First-principles data

Compound & Symmetry & experiment & Method & Remark & Static dielectric constant ε0 \\
\hline
AgInSnS4 & I-4 & - & DFT (PBEsol) & doubtful & 10.7 \\
M-type LuTaO4 & C2/c & LuTaO4 (M'-type fergusonite, P2/a, P2/c): static permittivity = 16.2 (ceramic, 300 K, infrared reflectivity fit) & DFT (r2SCAN) & - & 19.2 \\